{"formula": "rutile NiF2", "xc": "vdW-DF2", "isotropic shear modulus [GPa]": 38.1, "Young's modulus (isotropic average) [GPa]": 102, "Poisson's ratio of a randomly oriented polycrystal": 0.337, "elastic stiffness coefficient c11 [GPa]": 125, "elastic stiffness coefficient c12 [GPa]": 97.3, "elastic stiffness coefficient c13 [GPa]": 77.4, "experimental value": "shear modulus = 45.9 GPa (rutile, 300 K, Hill average from single-crystal elastic constants, ultrasonic pulse), Poisson's ratio = 0.331 (rutile, 300 K, Hill average from single-crystal elastic constants, ultrasonic pulse), C11 = 145 GPa (300 K, ultrasonic pulse superposition), C12 = 110.4 GPa (300 K, ultrasonic pulse superposition), C13 = 90.9 GPa (300 K, ultrasonic pulse superposition)"}